First-principles data

DFT (PBEsol) predicts that Ga2Se3 (digallium triselenide) (R-3c, #167) has a calculated band gap of 0.0 eV. Experimentally, Ga2Se3 (phase not stated) has a band gap of 1.9 eV.
GW (G0W0@PBE) predicts that rock-salt strontium sulphide (+1% axial strain in the [001] direction) has a calculated band gap of 3.9 eV. In experiments on unstrained SrS (Fm-3m), the band gap is 4.1 eV.
WC gives rhombohedral perovskite potassium niobium oxide (+1% strain along [0001], no Poisson relaxation) a calculated band gap of 2.2 eV.
GW (G0W0@PBE) predicts that N2 Sc1 Y1 (P3m1, #156) (in the YAlN2 lattice) has a calculated band gap of 3.7 eV.
HSE06@PBE gives chernovite-(Y) (yttrium arsenate) a calculated band gap of 5.8 eV.
DFT-LDA predicts that F4 K1 Na3 (Pm-3m, #221) has a calculated band gap of 5.3 eV.
PBE0@PBE gives Mg1 O2 Zn1 (P-4m2, #115) (+2% (100) biaxial strain) a calculated band gap of 4.3 eV. In experiments on Mg1 O2 Zn1 (alloy, P63mc), the band gap is 4.5 eV (film).
SCC-DFTB (tight binding) predicts that hexagonal diamond Si (P63/mmc) has a calculated band gap of 1.3 eV. As measured, Si (P63/mmc) has a band gap of 1.2 eV (4-layer polytype, optical transmission).